trigonal ordered In0.75Ga0.25P0.25As0.75 (P3m1), under biaxial strain of -1.5% in the (0001) plane by PBE0 → calculated band-gap energy 1.28 eV
trigonal Ti2Si2MoC5 (P3m1), P3m1 configuration, 25% heteroatomic pairs by HSE12 → density of states within about 0.4 eV of the Fermi energy 0.202 states/eV per atom
rhombohedral LiRhSe2 (R-3m) by v2-sregTM → harmonic mean of the directional hole effective masses 2.097 m0
rutile-type TaO2, under biaxial strain of -1.2% in the (110) plane by r²SCAN-L → cell volume per atom 11.6 Å3/atom [measured: unstrained TaO2 (I41/a): volume 11.31 Å³/atom (diffraction)]
Ti2W2Cu3 (P3m1) by HISS → calculated band-gap energy 0.00 eV
tetragonal V8Ge (I4/mmm) by PBEsol → softest optical mode frequency at q = 0 (negative if unstable) 103.0 cm⁻¹
rhombohedral CaTlInPbCl6 (R3) by PET-OMat-S (machine-learned potential) → C44 8.70 GPa, Poisson's ratio νH in the Hill approximation 0.355, longitudinal acoustic velocity (polycrystalline average) 2.804 km s⁻¹, polycrystalline transverse sound velocity 1.331 km s⁻¹, Debye characteristic temperature from elastic data 138.8 K
tetragonal Sc5Bi4Te (I4/mmm) by PBEsol → formation energy from the elements -0.83 eV atom⁻¹
trigonal InGa2Al3As6 (P3m1), -0.8% uniaxial deformation along [11-20] by HSE06 → calculated minimum direct band gap 1.376 eV, harmonic mean of the directional hole effective masses 0.279 m0
FeSi-type RuSi (P213), +0.8% uniaxial strain along [110] by r2SCAN → cell volume per atom 13.1 Å3/atom
trigonal Cd5PbS3Se3 (P3m1) by SevenNet-l3i5 (machine-learned potential) (remark: without LO-TO splitting) → highest optical phonon frequency at Γ 256 cm⁻¹
monoclinic ordered Cu2ZnSn0.5Ge0.5Se4 (C2) by PET-OMAD-S (machine-learned potential) → cell volume per atom 22.0 Å3/atom
monoclinic C2H12F6N6Ti (C2/m), under 4 GPa pressure by HSE06+D3(BJ) (remark: without LO-TO splitting) → highest optical phonon frequency at Γ 3638 cm⁻¹
K2NaHfOF5 (I4mm) by HSE06+BSE → Eb (lowest direct exciton) 2.288 eV, lowest bright exciton energy 5.167 eV, index of refraction n at a wavelength of 589 nm accounting for electron-hole attraction 1.556
tetragonal ScMn2Al4 (I4/mmm) by r2SCAN → bulk modulus B0 91 GPa
Ir3Co (I4/mmm), +2% uniaxial strain along [001] by PBEsol (remark: doubtful) → MAE per atom (> 0 for easy axis) -0.519 meV/atom, uniaxial magnetocrystalline anisotropy constant Ku (positive for easy axis) -6.257 MJ/m³